Benchmark for NaIO2F2 (Cmcm)

### Volume
| source | value | notes |
|---|---|---|
| PET-MAD-S 1.6 (machine-learned potential) | 15.49 Å³/atom | calculated |
| SevenNet-0 (machine-learned potential) | 16.34 Å³/atom | calculated |
| GGA-PBE | 16.72 Å³/atom | calculated |
| vdW-DF2 | 16.2 Å³/atom | calculated |
| r²SCAN | 15.53 Å³/atom | calculated |
| GGA-PBEsol | 15.55 Å³/atom | calculated |
| r2SCAN+rVV10 | 15.1 Å³/atom | calculated |
| experiment | 15.43 Å³/atom | 293 K, diffraction |

### Formation energy
| source | value | notes |
|---|---|---|
| r²SCAN | -1.506 eV/atom | calculated |
| r2SCAN+rVV10 | -1.547 eV/atom | calculated |
| GGA-PBE | -1.414 eV/atom | calculated |
| SevenNet-0 (machine-learned potential) | -1.481 eV/atom | calculated |
| GGA-PBEsol | -1.526 eV/atom | calculated |
| experiment | -848.7 kJ/mol, or -1.466 eV/atom | formation enthalpy, 298 K, solution calorimetry |